Within r2SCAN, Ar2KVF6 (No. 225) (no spin) is found to have an average volume per atom of 18 Å^3/atom. Experimentally, CsCrCl3 (P63mc) has a volume of 28.38 Å³/atom (diffraction). Within r2SCAN+U+rVV10, CsCrCl3 (Cc) is found to have an average volume per atom of 27 Å^3/atom. Within r2SCAN, Mg3SbN (Pm-3m) is found to have an average volume per atom of 16 Å^3/atom. Within r2SCAN, W4Os3B3 (No. 186) (no spin) is found to have an average volume per atom of 12 Å^3/atom. Within r2SCAN, CoTcO3 (R3c) is found to have an average volume per atom of 10 Å^3/atom. CsLi3Te2 (No. 12) was studied in r2SCAN, where its average volume per atom equals 31 Å^3/atom. Within PBE, Rb2FeCl6 (I4/mmm) is found to have an average volume per atom of 29 Å^3/atom. In the lab, LiNbO3 (R3c) shows a volume of 10.62 Å³/atom (300 K, diffraction). Within r2SCAN, LiNbO3 (No. 40) is found to have an average volume per atom of 25 Å^3/atom. CeFe10Si2 (C2/m) was studied in r2SCAN, where its average volume per atom equals 13 Å^3/atom. Measurements on Si (Fd-3m) find a volume of 20.02 Å³/atom (298 K, diffraction). Si-V was studied in r2SCAN+rVV10, where its average volume per atom equals 15 Å^3/atom. Within r2SCAN, MnZnGe2As4 (Pmc21) is found to have an average volume per atom of 23 Å^3/atom. Measurements on Co (P63/mmc) find a volume of 11.08 Å³/atom (diffraction). Within r2SCAN, hcp Co is found to have an average volume per atom of 11 Å^3/atom. Within r2SCANh, GaAlP2 (P-4m2) is found to have an average volume per atom of 20 Å^3/atom. LiBaBr3 (Pnma) was studied in r2SCAN, where its average volume per atom equals 29 Å^3/atom. Within r2SCAN+U, perovskite TmCrO3 is found to have an average volume per atom of 11 Å^3/atom. Within r2SCAN, Fe5CoP3 (Ama2) is found to have an average volume per atom of 11 Å^3/atom.